First-principles data

crystal; space group; system; method; remark; result; observed
cesium rhenium oxide (Cs₃ReO₄); Imm2, #44; chromium incorporated on the rhenium sublattice, substituted fraction x = 1/4; DFT-PBEsol; doubtful; theoretical widest gap near the Fermi level 1.852 eV; -
ZnFePO₅; P1̄, #2; neutral vacant iron site (site 1 of 2), 32-atom supercell; HISS; -; "theoretical widest gap near the Fermi level 2.256 eV; theoretical gap between filled and empty levels 2.256 eV; net spin moment of the cell 4 μB; largest spin moment on one atom 3.564 μB"; -
FeSi-type RuSi; -; selenium incorporated on the silicon sublattice, substituted fraction x = 1/16; DFT-HSE06; -; "theoretical widest gap near the Fermi level 0.425 eV; theoretical gap between filled and empty levels 0.000 eV"; undoped RuSi (P213): band gap = 0.26 eV (electrical transport)
GeS₂; P4₂/nmc, #137; -; DFT (LDA); -; "theoretical widest gap near the Fermi level 0.878 eV; theoretical gap between filled and empty levels 0.878 eV"; GeS2 (amorphous): optical gap = 3.07 eV
Ta₂GeO₆; Cc, #9; -; DFT-HSE06; -; "theoretical widest gap near the Fermi level 3.333 eV; theoretical gap between filled and empty levels 3.333 eV"; -
Ge₃Si; P3m1, #156; -; HISS; -; "theoretical widest gap near the Fermi level 0.928 eV; theoretical gap between filled and empty levels 0.928 eV"; -
indium aluminum phosphide (In₅AlP₆); Pmm2, #25; magnesium incorporated on the indium sublattice (site 2 of 3), substituted fraction x = 1/10; DFT-PBEsol; -; "theoretical widest gap near the Fermi level 0.925 eV; theoretical gap between filled and empty levels 0.000 eV"; -
hexagonal delafossite ScCuO₂; -; vanadium incorporated on the copper sublattice, with 5.56% vanadium; DFT-HSE06; doubtful; theoretical widest gap near the Fermi level 1.590 eV; undoped ScCuO2 (3-layer polytype, R-3m): optical gap = 3.88 eV (powder, UV-vis absorption spectra)
KNbO3; Amm2; Ga substituting for Nb, 1 in 6; DFT-HSE06; -; "theoretical widest gap near the Fermi level 2.742 eV; theoretical gap between filled and empty levels 0.389 eV; net spin moment of the cell 2 μB; largest spin moment on one atom 0.466 μB"; -
A-type Y₂O₃; -; -; optB86b-vdW; -; "theoretical widest gap near the Fermi level 4.163 eV; theoretical gap between filled and empty levels 4.163 eV"; Y2O3 (Ia-3): band gap = 5.6 eV (approximate value)
Ga6AlP2As5; Cm; Se substituting for P (next to 1 Al and 3 Ga), 1 in 6; DFT-PBEsol; -; "theoretical widest gap near the Fermi level 0.770 eV; theoretical gap between filled and empty levels 0.000 eV"; -
Tl2PbZrS4; C2/c; -; DFT-PBEsol; -; "theoretical widest gap near the Fermi level 0.704 eV; theoretical gap between filled and empty levels 0.704 eV"; -
ScSb₅Se₃Te₆; P1, #1; -; r2SCAN+rVV10; -; "theoretical widest gap near the Fermi level 0.663 eV; theoretical gap between filled and empty levels 0.663 eV"; -
Hf₂Sn₂S₅Se₃; P3m1, #156; indium incorporated on the tin sublattice (next to 3 S and 3 Se), substituted fraction x = 1/6; TASK; -; "theoretical widest gap near the Fermi level 1.217 eV; theoretical gap between filled and empty levels 0.000 eV"; -
intermetallic BaMg₂Bi₂; I4/mmm, #139; neutral vacant barium site, 45-atom supercell; DFT-HSE06; -; theoretical widest gap near the Fermi level 0.467 eV; -
SnSi₇C₈; Fmm2, #42; phosphorus incorporated on the carbon sublattice (site 2 of 4), with 12.5% phosphorus; DFT-HSE06; -; "theoretical widest gap near the Fermi level 1.483 eV; theoretical gap between filled and empty levels 0.000 eV"; -
stannite Cu₂HgSiTe₄; I4̄2m, #121; gold incorporated on the copper sublattice, substituted fraction x = 1/8; GW (G₀W₀@r2SCAN); -; "theoretical widest gap near the Fermi level 0.332 eV; theoretical gap between filled and empty levels 0.332 eV"; -
CdGeO₃ perovskite; Pnma, #62; bismuth incorporated on the germanium sublattice, substituted fraction x = 1/8; DFT-HSE06; -; "theoretical widest gap near the Fermi level 1.231 eV; theoretical gap between filled and empty levels 0.337 eV; net spin moment of the cell 1 μB; largest spin moment on one atom 0.170 μB"; -
Mg5ZnO6; P4/mmm; -; DFT-r2SCAN; -; "theoretical widest gap near the Fermi level 3.572 eV; theoretical gap between filled and empty levels 3.572 eV"; -
InGa3P3Sb; Pm; neutral Ga vacancy (next to 4 P), 32-atom cell; DFT-HSE06; -; "theoretical widest gap near the Fermi level 0.809 eV; theoretical gap between filled and empty levels 0.000 eV"; -
CuSiO₃; Pmma, #51; chromium incorporated on the silicon sublattice, substituted fraction x = 1/8; DFT-HSE06; not the ground state; "theoretical widest gap near the Fermi level 2.798 eV; theoretical gap between filled and empty levels 2.798 eV; net spin moment of the cell 10 μB; largest spin moment on one atom 1.684 μB"; undoped CuSiO3 (dehydrated dioptase, R-3): band gap = 3.52 eV (powder, 300 K, UV-VIS reflectance)
CoVO4; C2/m; Sn substituting for V, 1 in 6; DFT-HSE06; -; "theoretical widest gap near the Fermi level 2.158 eV; theoretical gap between filled and empty levels 2.158 eV; net spin moment of the cell 1 μB; largest spin moment on one atom 0.567 μB"; -
HfPt₄S₄Se₆; C2/m, #12; neutral vacant sulfur site (next to 2 Hf and 1 Pt), 30-atom supercell; HSE06+D3(BJ); -; "theoretical widest gap near the Fermi level 0.839 eV; theoretical gap between filled and empty levels 0.839 eV"; -
K₂MgH₄Cr₂O₁₀; P1̄, #2; bromine incorporated on the oxygen sublattice (site 3 of 5), substituted fraction x = 1/20; DFT-HSE06; doubtful; theoretical widest gap near the Fermi level 2.507 eV; -